First-principles data

formula & space group & case & method & remark & result & measured \\
\hline
Au$_{3}$Hf$_{2}$ & P4/nmm, tetragonal & - & r2SCAN+SOC & doubtful: it includes the strain energy of another functional's geometry & E$_{f}$ -0.64 eV/atom & - \\
marcasite-type RuN$_{2}$ & - & Br$_\text{N}$, 1 in 16 & r2SCAN & - & energy of substitution 2.70 eV & - \\
Mn & Cmcm & - & PET-MAD-S 1.6 (machine-learned potential) & - & cell volume per atom 10.5 Å3/atom & Mn (I-43m): volume = 12.21 Å³/atom (298 K, diffraction) \\
Ga$_{2}$HgS$_{2}$Se$_{2}$ & P1, triclinic & neutral V$_\text{S}$ (site 2 of 2), 35-atom cell, from the pure elements & HSE06 & - & E$_{form}$ 2.21 eV & - \\
V$_{2}$Pd$_{3}$S$_{8}$ & P$\bar{3}$m1, trigonal & - & HSE06+D3 & - & calculated band gap E$_{g}$ 2.08 eV & - \\
HgIn$_{4}$SeTe$_{2}$ & P2/m, monoclinic & Sb$_\text{Hg}$, 1 in 4 & LDA & - & energy of substitution 0.08 eV & - \\
RhZnLaGe$_{2}$(100) slab & I$\bar{4}$m2, tetragonal & 6.2 Å film & PBEsol & - & DOS near E$_{F}$ (about ±0.2 eV) 0.682 states/eV per atom & - \\
AgNCO & P2$_{1}$/m, monoclinic & - & r2SCAN+D3(BJ) & - & a 3.614 angstrom; lattice constant b 5.841 angstrom; c 5.768 angstrom & a = 5.474, b = 6.378, c = 3.417 Å (neutron powder diffraction, on the paper's own axes) \\